Computed values

1. Y18Cu6GeSi5S42 (R3): r2SCANh computed band gap with spin-orbit coupling 2.70 eV, density 4.06 g/cm³, energy above competing phases 0 meV/atom
2. ordered Mg0.9375Hg0.0625Ge0.5Si0.5N2 (P1, #1): r2SCANh computed band gap with spin-orbit coupling 3.52 eV, density 4.24 g/cm³, energy above competing phases 84 meV/atom
3. In31SbSe32S16 (Cm, #8): HSEsol computed band gap with spin-orbit coupling 1.95 eV, density 4.25 g/cm³, energy above competing phases 65 meV/atom
4. ordered Ba0.25Sr0.75TiO3 (P4/mmm, #123): hybrid DFT (HSE06) computed band gap with spin-orbit coupling 3.28 eV; vs experiment: Ba0.25Sr0.75TiO3 (alloy, Pm-3m): band gap = 3.4 eV (film, UV-vis spectrophotometry)